DFT results

Bi1 In1 O3 [R3c] by HSE -> cell volume per atom 14.6 Å^3/atom; vs measured: Bi1 In1 O3 (Pna21): volume = 13.99 Å³/atom (diffraction)
Co4 Cu1 Fe1 Pd3 Pt3 [Pm] by r²SCAN -> cell volume per atom 13.5 Å^3/atom
Co2 Hf3 Nb1 [P4/mmm] by SevenNet-0 (machine-learned potential) (remark: doubtful: it relaxed to a cell whose proportions differ from the given one's by over 8%) -> cell volume per atom 17.2 Å^3/atom
Mo1 N2 Nb1 [P6₃/mmc] by r²SCAN -> cell volume per atom 10.4 Å^3/atom
Na2CuAs [Cmcm] by r²SCAN -> cell volume per atom 20.8 Å^3/atom
B1 Ga3 In4 Sb8 [P3m1] by GGA-PBEsol -> cell volume per atom 30.0 Å^3/atom
Mn3 Ti1 V6 Zr2 [Immm] by MACE-MPA-0 (machine-learned potential) -> cell volume per atom 14.3 Å^3/atom
Ba2 Ca1 Pb1 S1 Se3 [P1] by GGA-PBEsol -> cell volume per atom 30.1 Å^3/atom
Fe3InPb2 [Cmmm] by GGA-PBEsol -> cell volume per atom 18.5 Å^3/atom
Br5 Sb1 Sr4 [C2/m] by PET-OMat-S (machine-learned potential) -> cell volume per atom 40.2 Å^3/atom
Ag3 Cu2 [I4/mmm] by GGA-PBEsol -> cell volume per atom 14.5 Å^3/atom
Ag1 Al1 Cu5 Rh1 [Pmm2] by r²SCAN -> cell volume per atom 12.8 Å^3/atom